Calculated properties

formula & space group & case & functional & remark & computed band gap [eV] & observed \\
\hline
LaB6 & Pm-3m & - & PBE & - & 0.00 & - \\
AgInClBr & Amm2, no. 38 & ε_[100] = -1%, uniaxial & HSE06@PBE & - & 1.78 & - \\
FeRu & P4/mmm, no. 123 & ε_[100] = +1%, uniaxial & PBEsol & doubtful & 0.00 & - \\
L10 PtCo & - & - & revTPSS & not the ground state & 0.00 & PtCo (phase not stated): band gap = 0 eV (metallic, no gap) \\
half-Heusler LiMgP & F$\bar{4}$3m, no. 216 & ε_[110] = +1%, uniaxial & GW (G0W0@PBE) & - & 2.30 & unstrained LiMgP (F-43m): band gap = 2.43 eV (optical) \\
Al$_2$TeSe & - & two-dimensional crystal & GLLB-SC & - & 2.82 & - \\
Mg3P2 & P-3m1 & - & HSEsol & - & 1.78 & Mg3P2 (Ia-3): band gap = 1.6 eV (approximate value) \\
rutile magnesium fluoride & - & -0.5% (001) biaxial strain & HSE06@PBE & - & 9.38 & unstrained MgF2 (P42/mnm): band gap = 12.4 eV (reflectance) \\